First-principles data

* ordered Mg0.8Zn0.2Se in I-4m2, #119: PBEsol calculated minimum direct band gap 2.131 eV
* ScAlPAs in R3m, #160, biaxially strained by -0.5% in the (11-20) plane: B1WC calculated minimum direct band gap 2.324 eV
* BeO in I4/m: TASK calculated minimum direct band gap 9.158 eV [experimental value: BeO (wurtzite, P63mc): band gap = 10.6 eV]
* In5Al2P4As3 in R3m, #160: HISS calculated minimum direct band gap 1.784 eV
* SrSnS2 in P4/mmm: optB88-vdW calculated minimum direct band gap 0.171 eV
* NaLiCdSiS2Se2 in P1, #1: HSE06 calculated minimum direct band gap 3.173 eV
* Li2H6PtO6 in P-3, -2.25% biaxial strain in the (0001) plane: QSGW calculated minimum direct band gap 6.578 eV
* CuAu-ordered Ga0.5Al0.5As in P-4m2, #115: HSE06@PBE calculated minimum direct band gap 1.826 eV
* SiC in Imm2, #44, external pressure of 4 GPa: GLLB-SC calculated minimum direct band gap 1.962 eV [experimental value: SiC (cubic, F-43m) at ambient pressure: smallest direct gap = 6.0 eV (300 K)]
* NaGaAsH in P3m1: evGW0@r2SCAN calculated minimum direct band gap 2.661 eV
* ordered Ga0.25Al0.75As in Amm2, #38: r2SCAN0 calculated minimum direct band gap 2.863 eV [experimental value: Ga0.25Al0.75As (alloy, F-43m): smallest direct gap = 2.42 eV (300 K, Schottky barrier photoresponse)]
* ordered In0.5Al0.5P in P3m1, #156, external pressure of 2 GPa: DD-r2SCANH calculated minimum direct band gap 2.714 eV [experimental value: In0.5Al0.5P (zincblende random alloy, F-43m): smallest direct gap = 2.6 eV (film, low-temperature optical absorption)]
* Al4P2AsSb in R3m, #160: PBEsol calculated minimum direct band gap 0.649 eV
* GaAl5PAs5 in P3m1, +2.4% biaxial strain in the (0001) plane, other dimensions held: PBEsol calculated minimum direct band gap 0.958 eV
* KGaAsH in P3m1: PBE0 calculated minimum direct band gap 2.545 eV
* SnSi5 in P3m1, #156, biaxially strained by +3% in the (0001) plane: B3PW91 calculated minimum direct band gap 1.240 eV